CuInTe$_2$ (space group I-42d, no. 122), +5.4% shear strain between [110] and [001]; r2SCAN meta-GGA; E$_{strain}$ 8.226 meV atom⁻¹; shear stress component 1.606 GPa
Ca$_2$IrAgC (space group P4/mmm, no. 123); HSEsol (remark: without LO-TO splitting); top zone-centre optical mode 813 cm^-1
In$_2$AlGaP$_3$As (space group Cm, no. 8); DFT (PBEsol) (remark: without LO-TO splitting); top zone-centre optical mode 397 cm^-1
Be$_2$LiGaSe$_4$ (space group I-42m, no. 121); HSE06 hybrid DFT (remark: without LO-TO splitting); top zone-centre optical mode 524 cm^-1
CdZn$_4$SeTe$_4$ (space group R3m, no. 160), +2.4% biaxial strain in the (10-10) plane, other dimensions held; r2SCAN meta-GGA (remark: without LO-TO splitting); top zone-centre optical mode 206 cm^-1
Mg$_2$CdZn$_3$Te$_6$ (space group P3m1, no. 156), +2.4% biaxial strain in the (0001) plane, other dimensions held; DFT (PBEsol); computed energy band gap 1.01 eV
TlGaCl$_3$F$_3$ (space group P1, no. 1); r2SCAN meta-GGA; relative permittivity ε$_r$ (electronic contribution, averaged over directions) 3.583; orientationally averaged refractive index in the long-wavelength limit 1.893
Au$_5$Zn (space group P2/m, no. 10); HSE06 hybrid DFT; average volume per atom 17.1 A^3/atom
Ga$_3$Al$_4$P$_7$ (space group R3m, no. 160); PET-MAD-S 1.6+D3(BJ) (machine-learned potential); average volume per atom 20.1 A^3/atom
Ti3RhNi2 (space group P4/mmm); HSE12s; average volume per atom 13.8 A^3/atom
Ca$_3$GeO (space group Imma, no. 74); PET-MAD-S 1.6 (machine-learned potential); average volume per atom 20.8 A^3/atom [observed: Ca3GeO (Pm-3m): volume = 21.14 Å³/atom (diffraction)]
InF (space group I4/mmm, no. 139); HSE06 hybrid DFT; computed energy band gap 1.41 eV